| Crystal | Space group | Case | Method | Remark | Result | experiment |
|---|---|---|---|---|---|---|
| AuBiAsBr | R3m | -0.8% [1-100] uniaxial strain | PBE+D3(BJ) | - | unit cell dimension c 19.98 angstrom; mass per unit volume 8.628 g/cc; average nearest-neighbor distance 2.806 angstrom; shortest center-to-vertex distance in the Bi coordination polyhedron 2.930 angstrom; longest Bi–neighbour distance in the first coordination sphere 3.289 angstrom; avg. transverse strain ε_T 0.338 % | - |
| Co2NiSi6 | I4/mmm | -2% [100] uniaxial strain | GGA-PBE | - | unit cell dimension c 16.35 angstrom; mass per unit volume 4.956 g/cc; average nearest-neighbor distance 2.304 angstrom; shortest center-to-vertex distance in the Si coordination polyhedron 2.289 angstrom; longest Si–neighbour distance in the first coordination sphere 2.348 angstrom; avg. transverse strain ε_T 0.660 % | - |
| hexagonal-diamond Ge | P63/mmc | +1.6% uniaxial strain along [11-20] | GGA-PBEsol | - | unit cell dimension c 6.591 angstrom; mass per unit volume 5.200 g/cc; average nearest-neighbor distance 2.461 angstrom; shortest center-to-vertex distance in the Ge coordination polyhedron 2.461 angstrom; longest Ge–neighbour distance in the first coordination sphere 2.475 angstrom; avg. transverse strain ε_T -0.278 % | Ge (P63/mmc): a = 3.986, c = 6.577 Å (nanostructure, synchrotron X-ray diffraction); unstrained Ge (cubic, Fd-3m): density 5.323 g/cm³ (298 K) |
| wurtzite indium monoantimonide | P63mc | -0.75% [1-100] uniaxial strain | r²SCAN | - | unit cell dimension c 7.620 angstrom; mass per unit volume 5.593 g/cc; average nearest-neighbor distance 2.829 angstrom; shortest center-to-vertex distance in the In coordination polyhedron 2.829 angstrom; longest In–neighbour distance in the first coordination sphere 2.846 angstrom; avg. transverse strain ε_T 0.204 % | InSb (P63mc): a = 4.571, c = 7.522 Å (nanostructure, X-ray diffraction); unstrained InSb (zinc blende, F-43m): density 5.74 g/cm³ (solid at melting point) |
| K2ClBr | R-3m | +3% uniaxial strain along [11-20] | GGA-PBE | - | unit cell dimension c 22.37 angstrom; mass per unit volume 2.294 g/cc; average nearest-neighbor distance 3.223 angstrom; shortest center-to-vertex distance in the Br coordination polyhedron 3.306 angstrom; longest Br–neighbour distance in the first coordination sphere 3.332 angstrom; avg. transverse strain ε_T -0.899 % | - |
| ordered Ta0.5Nb0.5C | P-6 | (10-10) biaxial strain, ε = -1% | GGA-PBEsol | - | unit cell dimension c 5.946 angstrom; mass per unit volume 10.43 g/cc; average nearest-neighbor distance 2.148 angstrom; shortest center-to-vertex distance in the Nb coordination polyhedron 2.168 angstrom; longest Nb–neighbour distance in the first coordination sphere 2.198 angstrom; perpendicular strain ε_⊥ along the (10-10) normal 1.391 % | - |
| HgAgBrI | P3m1 | - | PBE+D3(BJ) | doubtful | unit cell dimension c 23.53 angstrom; longest Hg–neighbour distance in the first coordination sphere 3.376 angstrom | - |
| BaMg2P2 | P-3m1 | (10-10) biaxial strain, ε = +2.4% | GGA-PBE | - | unit cell dimension c 7.802 angstrom; mass per unit volume 3.133 g/cc; average nearest-neighbor distance 2.773 angstrom; shortest center-to-vertex distance in the P coordination polyhedron 2.637 angstrom; longest P–neighbour distance in the first coordination sphere 2.675 angstrom; perpendicular strain ε_⊥ along the (10-10) normal -1.346 % | unstrained BaMg2P2 (P-3m1): c = 7.58 Å (powder, Guinier X-ray diffraction) |
| LaFe3Si2 | P6/mmm | ferromagnetically ordered | GGA-PBE | doubtful | unit cell dimension c 3.659 angstrom | - |
| Mg2AsI | R3m | - | GGA-PBEsol | doubtful | unit cell dimension c 22.15 angstrom | - |
| Pd2TeSeS2 | Pc | +2.4% uniaxial strain along [001] | r²SCAN | doubtful | unit cell dimension c 8.514 angstrom | - |
| ordered Sc0.5Al0.5N | R-3m | (11-20) biaxial strain, ε = +1% | GGA-PBE | - | unit cell dimension c 14.97 angstrom; mass per unit volume 4.085 g/cc; average nearest-neighbor distance 2.132 angstrom; shortest center-to-vertex distance in the N coordination polyhedron 2.102 angstrom; longest N–neighbour distance in the first coordination sphere 2.229 angstrom; perpendicular strain ε_⊥ along the (11-20) normal -0.443 % | - |